DFT results

- rock-salt indium monoselenide (Fm3̄m): SevenNet-l3i5 (machine-learned potential) cell volume per atom 26.1 Å³/atom
- Nb₃HfC₂P₂ (P3m1): DFT-PBEsol cell volume per atom 13.6 Å³/atom
- carbon dioxide (R3̄m), P = 0.5 GPa: HSE06+D3 cell volume per atom 14.5 Å³/atom; vs experimental value: CO2 (Pa-3) at ambient pressure: volume = 14.82 Å³/atom (150 K, diffraction)
- CuGe2SeTe2 (Imm2): DFT-r2SCAN cell volume per atom 25.7 Å³/atom
- CsCl-type uranium antimonide: DFT-PBEsol cell volume per atom 24.6 Å³/atom; vs experimental value: USb (Fm-3m): volume = 29.85 Å³/atom (diffraction)
- intermetallic FeCo₃Pt₂Ni₂ (P4̄m2), P = 4 GPa: DFT-PBEsol cell volume per atom 11.6 Å³/atom
- EuCo₄P₃ (europium cobalt phosphide) (P4/mmm), biaxially strained by -1% in the (001) plane: DFT-HSE06 cell volume per atom 13.4 Å³/atom
- Au₄B₄TeSSe₆ (P1): DFT-PBEsol cell volume per atom 18.4 Å³/atom
- Cu3Ag (Pmm2): EAM (force field) cell volume per atom 13.6 Å³/atom
- zinc sulfide (P3m1), P = 6 GPa: MACE-MPA-0 (machine-learned potential) cell volume per atom 18.8 Å³/atom; vs experimental value: ZnS (4-layer polytype, P63mc) at ambient pressure: volume = 19.81 Å³/atom (diffraction)
- YSe (Pm-3m): MS0 cell volume per atom 22.3 Å³/atom; vs experimental value: YSe (Fm-3m): volume = 23.76 Å³/atom (diffraction)
- AlGa₂Sb₂P (Imm2): DFT (LDA) cell volume per atom 25.0 Å³/atom
- ilmenite silver antimonate: DFT-r2SCAN cell volume per atom 13.8 Å³/atom; vs experimental value: AgSbO3 (Fd-3m): volume = 13.44 Å³/atom (298 K, diffraction)
- BaMn2Sn2 (I4/mmm): PET-OMat-S (machine-learned potential) cell volume per atom 26.5 Å³/atom
- MnFeAu4Pd3 (P-1), P-1 order with 100% unlike pairs: DFT-PBEsol cell volume per atom 15.3 Å³/atom
- HgAg₂GeSOTe₂ (P1), biaxially strained by +1% in the (001) plane: DFT-r2SCAN (remark: doubtful: it relaxed to a cell whose proportions differ from the given one's by over 8%) cell volume per atom 24.5 Å³/atom
- LiRhSe₂ (lithium rhodium selenide) (P3̄m1), P = 16 GPa: DFT-HSE06 cell volume per atom 14.9 Å³/atom
- AuCa₂O₂I (R3̄m), biaxially strained by -0.75% in the (101̄0) plane: DFT (LDA) cell volume per atom 19.8 Å³/atom
- Sc3CuPd (P2/m): vdW-DF3-opt2 cell volume per atom 19.8 Å³/atom
- Cs₂MnF₅ (cesium manganese fluoride) (P4/mmm): DFT-PBEsol (remark: not the ground state) cell volume per atom 21.1 Å³/atom
- SbGaO3 (Cm): DFT-HSE06 cell volume per atom 13.2 Å³/atom
- intermetallic Sc₄PtNi₂Ga (R3̄m): r²SCAN+rVV10 cell volume per atom 16.8 Å³/atom
- K₂TeBrCl₅ (I4mm): DFT-r2SCAN cell volume per atom 30.2 Å³/atom
- intermetallic Sc₄IrNi₂Zn (R3̄m), ε_[11̄00] = -0.5%, uniaxial: MACE-MPA-0 (machine-learned potential) cell volume per atom 16.9 Å³/atom